Simulation summary

- In2GaAl2As5 (C2), (100) surface, 9.2 Å film: GGA-PBEsol IP 4.71 eV
- zinc-blende GaN (F-43m), Cl substituting for N, 1 in 16: r2SCAN meta-GGA a-axis length 4.581 Å, mean dopant–neighbour distance over the 4 closest atoms 2.465 Å, ΔV/V (per-atom volumes) 5.635 %
- mercury zinc sulfide Hg<sub>5</sub>ZnS<sub>6</sub> (No. 156), neutral Hg self-interstitial (Hg<sub>i</sub>), 36-atom supercell: r2SCANh+SOC calculated largest E<sub>g</sub> near the Fermi energy 0.642 eV, calculated E<sub>LUMO</sub> − E<sub>HOMO</sub> 0.642 eV
- calcium silver zinc phosphide Ca<sub>2</sub>AgZn<sub>2</sub>P<sub>3</sub> (No. 194), neutral Ag vacancy (V<sub>Ag</sub>), 48-atom supercell: SOGGA11-X calculated largest E<sub>g</sub> near the Fermi energy 1.055 eV, calculated E<sub>LUMO</sub> − E<sub>HOMO</sub> 0.000 eV
- scandium zirconium nitride ScZr<sub>5</sub>N<sub>6</sub> (No. 12): GGA-PBEsol elastic-constant Debye temperature T<sub>D</sub> 713.8 K
- SrBeF4 (P21/c), Li substituting for Be, 1 in 8: r2SCAN meta-GGA calculated largest E<sub>g</sub> near the Fermi energy 7.050 eV, calculated E<sub>LUMO</sub> − E<sub>HOMO</sub> 0.935 eV
- La2Ni4AuSb3 (P-4m2), Cd substituting for Au, 1 in 4: r2SCAN meta-GGA DOS near E<sub>F</sub> (about ±0.4 eV) 0.542 states/eV per atom
- indium aluminum arsenide InAl<sub>2</sub>As<sub>3</sub> (No. 1), neutral As vacancy (V<sub>As</sub>) (site 4 of 6), 24-atom supercell, elemental reference states: PET-OMat-S+D3(BJ) (machine-learned potential) formation energy 2.36 eV
- SnGeO<sub>4</sub> (No. 65): HSE06 hybrid DFT calculated band gap 3.05 eV
- CdO (P63/mmc): DFT-LDA DOS near E<sub>F</sub> (about ±0.2 eV) 0.156 states/eV per atom, mean carrier speed at the Fermi energy 1.737 10⁵ m/s
- InGaN2 (Amm2): r2SCAN meta-GGA calculated largest E<sub>g</sub> near the Fermi energy 0.663 eV, calculated E<sub>LUMO</sub> − E<sub>HOMO</sub> 0.663 eV [experiment: In0.5Ga0.5N (alloy, wurtzite, P63mc): band gap = 1.75 eV (film, 295 K, optical absorption)]
- Sr<sub>6</sub>As<sub>3</sub>P (No. 8): HSE06 hybrid DFT (remark: doubtful: it includes the strain energy of another functional's geometry) mixing energy relative to Sr<sub>3</sub>P<sub>2</sub> and Sr<sub>3</sub>As<sub>2</sub> in the P-3m1 structure 1.937 meV per atom
- Ti6CuAl5 (Cmmm), neutral Ti-on-Al antisite (site 2 of 3), 36-atom cell: HISS DOS near E<sub>F</sub> (about ±0.4 eV) 0.617 states/eV per atom
- Sr2MgRhO6 (I4/m), (100) surface, 8.3 Å film: HSE06 hybrid DFT (remark: not the ground state) magnetic moment 0.30 μ_B/atom
- Zr3IrRhAuZn3 (P3), Li substituting for Zn, 1 in 9: r2SCAN+SOC DOS near E<sub>F</sub> (about ±0.4 eV) 0.581 states/eV per atom
- InAl<sub>3</sub>PAs<sub>3</sub> (No. 156), neutral Al vacancy (V<sub>Al</sub>) (site 1 of 3), 32-atom supercell, elemental reference states: r2SCAN+D3(BJ)-ATM formation energy 4.68 eV
- LiCu<sub>2</sub>TaSe<sub>2</sub>S<sub>2</sub> (No. 3): HSE06 hybrid DFT formation energy per atom -0.89 eV atom⁻¹
- cesium fluoride CsF<sub>2</sub> (No. 139), (001) face, 7.1 Å thin film: r2SCAN+SOC surface energy 0.25 J/m^2
- magnesium vanadium iodide MgVI<sub>4</sub> (No. 10): HISS largest on-site spin moment 2.835 μB
- intermetallic BaSc<sub>4</sub>Al<sub>5</sub> (101) surface (No. 123), 13.6 Å thin film: HSE06 hybrid DFT (remark: doubtful: it includes the strain energy of another functional's geometry) surface energy 1.22 J/m^2
- intermetallic Pd<sub>3</sub>In (No. 221), Zn-on-In substitution (Zn<sub>In</sub>), 1 out of 8: r2SCAN meta-GGA a-axis length 3.984 Å, mean dopant–neighbour distance over the 12 closest atoms 2.780 Å, ΔV/V (per-atom volumes) -1.097 %
- indium gallium aluminum arsenide InGa<sub>3</sub>Al<sub>2</sub>As<sub>6</sub> (No. 5), (100) face, 12.1 Å thin film: r2SCAN+D3(BJ)-ATM (remark: doubtful: it includes the strain energy of another functional's geometry) surface energy 0.88 J/m^2
- yttrium selenide Y<sub>3</sub>Se<sub>2</sub> (No. 167): r2SCAN meta-GGA formation energy per atom -1.53 eV atom⁻¹
- tantalum niobium tungsten sulfide Ta<sub>2</sub>NbWS<sub>8</sub> (No. 187), neutral Nb on the Ta site (Nb<sub>Ta</sub>), 36-atom supercell: mBEEF DOS near E<sub>F</sub> (about ±0.4 eV) 0.494 states/eV per atom